Simulation summary

Within r²SCAN+D3(BJ), Ta<sub>2</sub>Te<sub>3</sub>Se [P-3m1] is found to have a formation energy from the elements of -0.5 eV per atom.
Within PBEsol, M-type LuTaO4 [C2/c] is found to have a computed electronic band gap of 4.0 eV.
La3Mg2Ga [P-3m1] was studied in PET-MAD-S 1.6 (machine-learned potential) (remark: without LO-TO splitting), where its highest Γ-point phonon frequency equals 203 cm-1.
Cd2SSe [I41/amd] (at 2 GPa) was studied in HSE06, where its min. optical phonon freq. at Γ (imag. as negative) equals 48.71 cm-1.
VHfI<sub>6</sub> [C2/m] was studied in rVV10, where its max. atomic spin moment m<sub>s</sub> equals 2.494 Bohr magnetons.
Within PET-OMat-S (machine-learned potential), Co<sub>2</sub>Mo [Immm] (+2% biaxial strain in the (001) plane) is found to have a min. optical phonon freq. at Γ (imag. as negative) of 119.3 cm-1.
Within PBEsol, Ni<sub>3</sub>Pd<sub>3</sub>Ge<sub>2</sub>Si [P-62m] is found to have a bulk elastic modulus of 196 GPa.
Y<sub>4</sub>CSeS<sub>2</sub> [P2/m] was studied in PBEsol, where its bulk elastic modulus equals 100 GPa.
Within r²SCAN, NiSrSi [P4/nmm] (+1% biaxial strain in the (001) plane, other dimensions held) is found to have a mean nearest-neighbour (NN) spacing of 2.600 angstrom, a shortest bond length from Sr to its first coordination sphere of 3.230 angstrom and a distance from Sr to its farthest first-shell neighbor of 3.298 angstrom.
GaScInN3 [P2/m] was studied in MACE-MPA-0 (machine-learned potential), where its bulk elastic modulus equals 177 GPa.
Bi<sub>2</sub>S<sub>3</sub> [R-3c] (+0.8% uniaxial strain along [0001]) was studied in PBEsol (remark: without LO-TO splitting), where its highest Γ-point phonon frequency equals 284 cm-1.
In experiments on CuInTe2 (I-42d), the volume is 29.33 Å³/atom (diffraction). CuInTe2 [R3m] was studied in PBEsol, where its volume per atom equals 29 A^3/atom.
Within r²SCAN, AlInO<sub>3</sub> [R3m] (+1.5% uniaxial strain along [11-20]) (remark: without LO-TO splitting) is found to have a highest Γ-point phonon frequency of 671 cm-1.
Within r²SCAN, Mn<sub>2</sub>CaP<sub>2</sub> [P-3m1] (+1.5% uniaxial strain along [0001]) is found to have a net magnetic moment μ of 1.2 Bohr magnetons per atom.
Within PBEsol, TaMoCN [R3m] is found to have a ρ × λ (directional average) of 9.679 10⁻¹⁶ Ω m², a ρλ figure of merit for basal-plane transport of 7.116 10⁻¹⁶ Ω m², a bulk resistivity × MFP, c direction of 34.59 10⁻¹⁶ Ω m² and a Poisson's ratio (Voigt–Reuss–Hill average) of 0.400.
Al<sub>5</sub>Ni<sub>4</sub>Rh [P4/mmm] was studied in vdW-DF3-opt2, where its computed electronic band gap equals 0.0 eV.
Ca4Cd [I4/m] was studied in PBEsol, where its mean density of states in a window of roughly ±0.2 eV centred on E<sub>F</sub> equals 1.079 states/eV per atom, its Hill-averaged shear modulus G<sub>H</sub> equals 9.57 GPa, its E<sub>VRH</sub> equals 25.05 GPa, its C<sub>11</sub> equals 31.33 GPa, its C<sub>12</sub> equals 17.11 GPa and its C<sub>13</sub> equals 15.48 GPa.
Within PET-OMat-S (machine-learned potential), CuGa2PSe2 [I-4m2] is found to have a C<sub>44</sub> of 44.51 GPa, a Poisson's ratio (Voigt–Reuss–Hill average) of 0.279, a polycrystalline longitudinal elastic wave velocity v<sub>l</sub> of 4.723 km/s, an aggregate shear-wave velocity V<sub>S</sub> of 2.617 km/s and a Debye temperature from elastic wave velocities of 309.7 K.
Within PBE0, ScGaBi2S6 [Pm] is found to have a bulk elastic modulus of 33 GPa.
Within r²SCAN, Al<sub>2</sub>Cu<sub>2</sub>Se<sub>3</sub>Te [C2] is found to have a length of lattice vector a of 12.59 angstrom, a length of lattice vector b of 5.706 angstrom, a unit cell dimension c of 5.712 angstrom, a ρ<sub>calc</sub> of 4.927 g cm⁻³, a mean nearest-neighbour (NN) spacing of 2.434 angstrom and an angle β between the conventional lattice vectors a and c of 116.3 °.
Al<sub>4</sub>Co<sub>3</sub>Ir [P4/mmm] was studied in LDA, where its volume per atom equals 12 A^3/atom.
Within optB88-vdW, Cu<sub>3</sub>Ag<sub>2</sub> [R-3m] is found to have a volume per atom of 15 A^3/atom.
Within PBEsol, Al<sub>4</sub>AgMg [C2/m] is found to have a min. optical phonon freq. at Γ (imag. as negative) of 81.86 cm-1.
Ta<sub>2</sub>Sr<sub>2</sub>O<sub>7</sub> [Cmcm] (+3.38% shear strain between [100] and [001]) was studied in SevenNet-l3i5+D3(BJ) (machine-learned potential), where its strain energy per atom equals 4.625 meV/atom and its tangential stress equals 3.097 GPa.
SnTiLi<sub>4</sub>N<sub>4</sub> [C2/m] was studied in PBEsol+U, where its bulk elastic modulus equals 126 GPa.
VWSe<sub>2</sub>Te<sub>2</sub> [P3m1] was studied in LAK (remark: doubtful: it includes the strain energy of another functional's geometry), where its formation energy from the elements equals -0.3 eV per atom.
IrCrTa<sub>2</sub> [P4/mmm] (-2.4% biaxial strain in the (001) plane) was studied in PET-OMAD-S (machine-learned potential) (remark: without LO-TO splitting), where its highest Γ-point phonon frequency equals 265 cm-1.
antiperovskite Ca3SnO [Pm-3m] (+2.25% biaxial strain in the (110) plane, other dimensions held) was studied in LDA, where its min. optical phonon freq. at Γ (imag. as negative) equals 101.8 cm-1.
ZnHgSTe [I2<sub>1</sub>2<sub>1</sub>2<sub>1</sub>] (+1.5% uniaxial strain along [001]) was studied in r²SCAN, where its length of lattice vector a equals 5.887 angstrom, its length of lattice vector b equals 5.956 angstrom, its unit cell dimension c equals 12.31 angstrom, its ρ<sub>calc</sub> equals 6.548 g cm⁻³, its mean nearest-neighbour (NN) spacing equals 2.498 angstrom and its shortest bond length from S to its first coordination sphere equals 2.347 angstrom.
Experimentally, unstrained InMg3 (AuCu3 type, Pm-3m) has a band gap of 0 eV (a metal, no gap). Within HISS, InMg<sub>3</sub> [P6<sub>3</sub>/mmc] (on the lattice of Ti3In) is found to have a computed electronic band gap of 0.0 eV.
SnPb<sub>6</sub>Te<sub>7</sub> [R-3m] was studied in PET-MAD-S 1.6 (machine-learned potential), where its Hill-averaged shear modulus G<sub>H</sub> equals 20.34 GPa, its E<sub>VRH</sub> equals 51.86 GPa, its C<sub>11</sub> equals 64.99 GPa, its C<sub>12</sub> equals 18.41 GPa, its C<sub>13</sub> equals 31.71 GPa and its C<sub>33</sub> equals 52.03 GPa.
Al<sub>5</sub>Ga<sub>2</sub>P<sub>7</sub> [R3m] was studied in PET-OMat-S+D3(BJ) (machine-learned potential) (remark: without LO-TO splitting), where its highest Γ-point phonon frequency equals 481 cm-1.